trigonal Nb₂TaC₃ [P3̄m1] was studied in r²SCAN (remark: without LO-TO splitting), where its top zone-centre optical mode equals 656 cm^-1.
Measurements on PbTiO3 (tetragonal perovskite, P4mm) at ambient pressure find a highest zone-centre phonon of 626.8 cm⁻¹ (ceramic, 300 K, unpolarised Raman). Within PBEsol, macedonite (lead titanium oxide) (at 12 GPa) (remark: without LO-TO splitting) is found to have a top zone-centre optical mode of 597 cm^-1.